ordered BiSbSe0.5S1.5Te, neutral S-on-Sb antisite (SSb) (3-fold site) in a sheet, 20-atom cell by PBE → z_max − z_min of the atomic positions 7.496 Å, mean radial shift ⟨Δr⟩ of the defect's first neighbours (negative if inward) 0.135 Å, maximum displacement of a host atom from its unrelaxed position 0.853 Å
ordered Mg0.5Zn0.5O(11-20) in P3m1, trigonal, 4.9 Å film by PBEsol → IP 5.74 eV
MnP-type IrSi in Pnma, (001) surface, 9.4 Å film by PBE → WF 4.64 eV; vs observed: IrSi (Pnma): work function 5.08 eV (photoemission in UHV)
ReMoS2Te2(110) in Imm2, orthorhombic, 5.0 Å film by PBEsol → computed E_gap 0.00 eV